{"compound": "ZnSn", "space_group": "P-6m2", "method": "PBEsol+SOC", "calculated bandgap [eV]": 0.00}
{"compound": "Sr3AsCl3", "space_group": "Pm-3m", "method": "N12", "incompressibility [GPa]": 33}
{"compound": "Au2Ga", "space_group": "P63/mmc", "method": "PBEsol", "calculated density [g/cc]": 13.84, "average nearest-neighbor distance ⟨d_NN⟩ [Å]": 2.585, "unit-cell parameter a [Å]": 3.713, "c [Å]": 9.316, "mean distance d_avg of the 6 nearest atoms from the Ga site [Å]": 2.585}
{"compound": "iron palladium", "space_group": "Fddd", "method": "SevenNet-l3i5 (machine-learned potential)", "highest phonon frequency at q = 0 for the cell used in the calculation [cm-1]": 222.5}
{"compound": "RhCu5", "space_group": "P4/mmm", "system": "on the lattice of AuCu5", "method": "r2SCAN", "(ρλ)_c [10⁻¹⁶ Ω m²]": 13.60}
{"compound": "MnInNO", "space_group": "Pmc21", "system": "cell parameters taken from MgInNO", "method": "r2SCAN+rVV10", "magnetic moment per atom [μ_B/atom]": 1.23}
{"compound": "BaNiCu2", "space_group": "R-3m", "method": "mBEEF", "density of states N(E) averaged over approximately E_F ± 0.2 eV [states/eV per atom]": 0.533, "average v_F [10⁵ m/s]": 4.915}
{"compound": "Mg2Zn3O5", "space_group": "R-3m", "experiment": "Zn0.6Mg0.4O (alloy, wurtzite, P63mc): optical gap = 4.35 eV (film, 298 K, direct-gap plot, excitonic edge, barrier layer, optical transmittance)", "method": "HSE06", "calculated E_g^dir [eV]": 3.919}
{"compound": "Mo2Ru2CoIrSi6", "space_group": "Fmm2", "system": "+1.2% shear, axes [010] and [001]", "method": "optB88-vdW", "density of states N(E) averaged over approximately E_F ± 0.4 eV [states/eV per atom]": 0.447}
{"compound": "NaCaBi", "space_group": "F-43m", "method": "MS0", "volume per atom [A^3/atom]": 35.4}
{"compound": "ordered Ta0.2Nb0.8", "space_group": "R-3m", "method": "MACE-MPA-0 (machine-learned potential)", "remark": "doubtful: it relaxed to a cell whose proportions differ from the given one's by over 8%", "incompressibility [GPa]": 172}
{"compound": "CuBiO2", "space_group": "C2/m", "method": "PBEsol", "volume per atom [A^3/atom]": 16.8}
{"compound": "stannite CZGSe", "system": "(001) biaxial strain, ε = +1%", "method": "r2SCAN", "E_strain [meV atom⁻¹]": 1.083, "avg. in-plane stress (+ = tension) [GPa]": 0.790}
{"compound": "soda niter (NaNO3)", "method": "DD-RSH-CAM", "calculated E_g^dir [eV]": 9.796}
{"compound": "mercuric telluride", "space_group": "F-43m", "system": "P = 8 GPa", "experiment": "HgTe (F-43m) at ambient pressure: band gap = 0.0 eV (300 K)", "method": "HISS", "calculated E_g^dir [eV]": 0.665}
{"compound": "MoGaOCl4", "space_group": "C2", "method": "LC-ωPBE", "max. atomic spin moment m_s [μB]": 0.541}
{"compound": "Be3HgS2Se2", "space_group": "Fmm2", "method": "HSE06", "reciprocal of the direction-averaged inverse hole effective mass [m_0]": 0.354, "energy relative to the composition-weighted average of Be2SSe and Hg2SSe in their P-4m2 forms [meV atom⁻¹]": 63.84}
{"compound": "K3Ta2BiO9", "space_group": "P-3m1", "method": "HSE06", "remark": "without LO-TO splitting", "highest optical phonon frequency at Γ [cm-1]": 898}
{"compound": "VRh2Ga", "space_group": "Fm-3m", "method": "PBEsol", "remark": "without LO-TO splitting", "highest optical phonon frequency at Γ [cm-1]": 209}
{"compound": "NiMoO3", "space_group": "R-3", "method": "PBEsol", "magnetic moment per atom [μ_B/atom]": 0.21}
{"compound": "Ba2LaRuO6", "space_group": "R-3", "experiment": "Ba2LaRuO6 (P-1): volume = 15.59 Å³/atom (diffraction)", "method": "HSE06", "remark": "not the ground state", "volume per atom [A^3/atom]": 15.5}
{"compound": "ordered In0.5Al0.5As0.5Sb0.5", "space_group": "P3m1", "method": "PET-OMat-S (machine-learned potential)", "volume per atom [A^3/atom]": 29.9}
{"compound": "Sb2Al3P5", "space_group": "I-4m2", "system": "P = 3 GPa", "method": "LDA", "remark": "without LO-TO splitting", "highest optical phonon frequency at Γ [cm-1]": 476}
{"compound": "Rh2CuGa", "space_group": "Fm-3m", "method": "WC", "calculated bandgap [eV]": 0.00}